DFT results

## strontium digermanide in #141, temperature: 800
PET-MAD results
average coefficient of linear thermal expansion between 300 K and 800 K from MD simulations using a universal machine-learning potential: 19.3 ppm/°C
difference between the highest and lowest axial thermal expansion coefficients over 300–800 K from molecular dynamics with a universal machine-learning potential: 4.3 ppm/°C

## Na-Zn compound Na2Zn in #139
r²SCAN results
net magnetic moment μ: 0.00 μB/atom

## cesium phosphide (Cs3P7) in #161
r2SCAN+rVV10 results
calculated density: 2.97 g/cm^3
signed distance to the hull of all other phases (positive above): 20 meV per atom
atomization energy per atom: 3.25 eV/atom

## I4La2Te in #12
r2SCAN+rVV10 results
net magnetic moment μ: 0.00 μB/atom

## Na-Hg compound NaHg in #63
PBE results
volume per atom: 26.6 Å^3/atom
measured: volume = 25.26 Å³/atom (diffraction)

## CuFeO5P in #15
PBEsol results
volume per atom: 10.9 Å^3/atom
measured: CuFeO5P (Pnma): volume = 10.77 Å³/atom (diffraction)

## Ca-Pd compound CaPd5 in #191
r²SCAN results
calculated density: 8.85 g/cm^3
signed distance to the hull of all other phases (positive above): 8 meV per atom
atomization energy per atom: 4.14 eV/atom
electronic DOS g(EF): 0.89 per eV per atom

## barium lead bromide (BaPbBr4) in #2
r2SCAN+rVV10 results
E_form: -1.77 eV/atom

## BrCuSTe in #14
r2SCAN+rVV10 results
net magnetic moment μ: 0.00 μB/atom

## vanadium iron boride (VFeB2) in #74
r²SCAN results
calculated density: 6.24 g/cm^3
signed distance to the hull of all other phases (positive above): 65 meV per atom
atomization energy per atom: 5.99 eV/atom
electronic DOS g(EF): 0.43 per eV per atom

## chromium arsenide in #194
r²SCAN results
net magnetic moment μ: 0.00 μB/atom
measured: CrAs (zincblende, F-43m): saturation moment per atom = 1.5 μB (film, 300 K, epitaxial on GaAs(001), field in plane, SQUID magnetometry)

## potassium tin phosphide (KSnP) in #166
r2SCAN+rVV10 results
volume per atom: 29.0 Å^3/atom

## AlBe4PS4 in #82
r²SCAN results
theoretical energy band gap: 2.71 eV

## rubidium barium arsenide (Rb4BaAs2) in #62
r2SCAN+rVV10 results
net magnetic moment μ: 0.00 μB/atom

## ScHf2TiTe2 in C2/m
r2SCAN+rVV10 results
net magnetic moment μ: 0.00 μB/atom

## SrFe2O4 in P-31m
r²SCAN results
net magnetic moment μ: 0.00 μB/atom

## Cu3ScS3 in P-31c
r²SCAN results
calculated density: 4.85 g/cm^3
signed distance to the hull of all other phases (positive above): 10 meV per atom
atomization energy per atom: 4.45 eV/atom

## VWCl5 in Cm
r2SCAN+U results
theoretical energy band gap: 2.50 eV

## cesium gold oxide (CsAuO) in #139
r2SCAN+rVV10 results
volume per atom: 26.0 Å^3/atom
measured: volume = 26.54 Å³/atom (diffraction)

## gadolinium rhodium tungsten oxide (GdRhWO6) in #163
r2SCAN+U results
E_form: -2.35 eV/atom

## lutetium oxyselenide in #164
rev-vdW-DF2 results
net magnetic moment μ: 0.00 μB/atom

## K5Nb(CN)8 in I-4
r²SCAN results
volume per atom: 17.5 Å^3/atom
measured: volume = 17.67 Å³/atom (diffraction)

## Cs2TlGaCl6 in Fm-3m
r2SCAN+rVV10 results
calculated density: 4.08 g/cm^3
signed distance to the hull of all other phases (positive above): 31 meV per atom
atomization energy per atom: 3.27 eV/atom

## cerium nickel germanide (CeNi5Ge3) in #63
r²SCAN results
largest atom-resolved magnetic moment: 0.94 Bohr magnetons
unsigned degree of spin polarisation at EF: 0.0 %

## B1 lithium bromide
r2SCAN+U results
volume per atom: 20.6 Å^3/atom
measured: volume = 20.81 Å³/atom (diffraction)

## Ac2PtSi in Fm-3m
r²SCAN results
volume per atom: 28.1 Å^3/atom

## Cr-Mn-Os-Al compound CrMnOsAl in #216
r²SCAN results
rigidity modulus: 60 GPa
Young's modulus E: 158 GPa

## CCsFO2 in #8
PBE0 results
theoretical smallest direct gap: 7.49 eV
calculated density: 2.98 g/cm^3
signed distance to the hull of all other phases (positive above): -22 meV per atom

## cubic BaO3V
r2SCAN+U results
net magnetic moment μ: 0.20 μB/atom

## iron(II) titanate in #8
r2SCAN+U results
E_form: -2.51 eV/atom
measured: FeTiO3 (ilmenite, R-3): formation enthalpy = -1233.3 kJ/mol (298 K)

## Ti-V-Cu compound Ti2V3Cu in #166
PBEsol results
volume per atom: 14.0 Å^3/atom

## molybdenum nitride (Mo3N2) in #139
PBE results
net magnetic moment μ: 0.00 μB/atom